First-principles data

Within DFT (PBEsol), Li2PbSnS2Se2 (P2) (-0.75% isotropic strain within the (001) plane) is found to have a volume of 23.0 Å³/atom.
Within DFT (PBEsol), Bi6O8S (R-3) (pressurized to 5 GPa) is found to have a computed smallest direct gap of 1.879 eV.
Rb2NbO3F (I4mm) was studied in BLYP (remark: doubtful), where its mean electron mass equals 0.45 m_e.
Within DFT (r2SCAN), Co5Al6 (Immm) is found to have a bulk modulus of 175 GPa.
Fe5RhCu2 (I4/mmm) was studied in MACE-MPA-0 (machine-learned potential), where its shear modulus (Hill average) equals 48.24 GPa, its Young's modulus (Hill average) equals 131.8 GPa, its elastic constant C11 equals 276.1 GPa, its elastic constant C12 equals 61.00 GPa, its elastic constant C13 equals 151.1 GPa and its elastic constant C33 equals 193.6 GPa.
Within DFT (r2SCAN), Cu4In2Sn (R-3m) (at the lattice parameters of Au4In2Sn) is found to have a computed band gap of 0.00 eV.
Within DFT (PBEsol), Na2TlPS4 (I-42m) is found to have a computed smallest direct gap of 2.701 eV.
CoPtGeSi3 (R3m) was studied in DFT (PBEsol), where its bulk modulus equals 163 GPa.
Within DFT (r2SCAN), Ba3Mn2O3S4 (P6_3) is found to have a net moment of 0.50 μB/atom.
ordered Ga2.5Al0.5BN4 (P3m1) (pressurized to 3 GPa) was studied in PET-OMAD-S (machine-learned potential), where its volume equals 9.8 Å³/atom.
When C4H8N10O8 (P-1) is measured, a = 5.769, b = 7.321, c = 8.406 Å (single crystal, 296 K, single-crystal X-ray diffraction, on the paper's own axes). Within r²SCAN+D3(BJ), C4H8N10O8 (P-1) is found to have a lattice constant a of 5.765 Å, a lattice constant b of 7.298 Å, a lattice constant c of 8.182 Å, a density of 1.897 g/cm³, a mean distance to the nearest neighbour of 1.197 Å and a shortest distance from H to its first shell of neighbours of 1.020 Å.
ordered Ba0.5Ca0.5Ta0.5Nb0.5O3 (F-43m) (+1% [001] uniaxial strain) was studied in hybrid DFT (HSE06), where its computed band gap equals 0.00 eV.